Calculated properties

| Compound | Space group | Case | lab value | Method | Remark | Result |
|---|---|---|---|---|---|---|
| Zn₂NCl | No. 156 | (0001) biaxial strain, ε = +2% | - | PET-MAD-S 1.6+D3(BJ) (machine-learned potential) | - | lowest Γ-point phonon frequency excluding acoustic modes (imaginary reported as negative) 80.31 cm⁻¹ |
| TiSeTe | No. 156 | - | - | DFT (LDA) | - | elastic tensor component C33 66.92 GPa; elastic tensor component C44 22.63 GPa |
| NbW₃O₈ | No. 8 | - | - | DFT-PBEsol | - | average DOS within approximately ±0.4 eV of the Fermi level 0.305 states/eV per atom |
| Co2PtCu4 | R3m | -1.2% biaxial strain in the (0001) plane | - | DFT-PBEsol | - | net spin moment 0.49 μB/atom |
| Ni2GeSi | Pmc21 | - | - | DFT (LDA) | - | lattice parameter along the a axis 3.362 Å; unit-cell parameter b 5.599 Å; cell parameter along the c axis 5.183 Å; volumetric mass density 7.424 g/cm3; mean nearest-neighbor separation 2.273 Å; min. Si–1NN distance 2.250 Å |
| BiSbSe3 | - | sheet, -1% biaxial strain in its plane | - | DFT-PBE | - | strain energy per atom 1.654 meV atom⁻¹; avg. in-plane σ_2D (tension > 0) -0.892 N/m |
| InGaPSb | No. 25 | (100) biaxial strain, ε = +2.4% | - | SevenNet-0 (machine-learned potential) | - | volume per atom 28.7 Å³/atom |
| platinum silicide | No. 194 | - | PtSi (orthorhombic, Pnma): density = 12.4 g/cm³ (298 K) | DFT-r2SCAN | - | volumetric mass density 11.70 g/cm3; mean nearest-neighbor separation 2.522 Å; lattice parameter along the a axis 3.717 Å; cell parameter along the c axis 5.294 Å; closest interatomic contact involving platinum 2.522 Å |
| MoCSi | No. 107 | +3% (001) biaxial strain, out-of-plane dimension fixed | - | DFT (LDA) | - | average DOS within approximately ±0.2 eV of the Fermi level 0.724 states/eV per atom; average v_F 4.195 10⁵ m/s |
| β-titanium tribromide | - | (0001) biaxial strain, ε = +2.4% | - | PBE+D3(BJ) | - | maximum local spin moment 0.209 μ_B; strain energy per atom 2.147 meV atom⁻¹; mean in-plane stress (negative in compression) 0.569 GPa |
| In2SeS | - | sheet, +1.5% biaxial strain in its plane | - | DFT-PBE | - | average electron effective mass 0.20 m_0 |
| MgCd₂ZnS₄ | No. 156 | with the lattice vectors of MgCd₂ZnSe₄ | - | DFT-PBEsol | - | mean nearest-neighbor separation 2.534 Å; mean distance between the sulfur site and the 4 closest atoms 2.574 Å |
| ZrPt₂Se₆ | No. 164 | - | - | DFT-HSE06 | - | computed bandgap energy 0.00 eV |
| AgSbTi₂O₆ | No. 146 | (0001) biaxial strain, ε = -2.25% | - | DFT-PBE | - | orientationally averaged effective hole mass (harmonic average) 1.486 m_0; strain energy per atom 9.757 meV atom⁻¹; mean in-plane stress (negative in compression) -4.962 GPa |
| CsCl-type LiAg | - | - | density = 5.99 g/cm³ (CsCl type) | DFT-PBEsol | doubtful | volumetric mass density 6.373 g/cm3 |
| HfSiO4 | I41md | - | HfSiO4 (I41/amd): highest zone-centre phonon = 1018 cm⁻¹ (Raman spectroscopy) | DFT-PBEsol | without LO-TO splitting | maximum zone-center phonon frequency (no LO-TO splitting) 893 cm⁻¹ |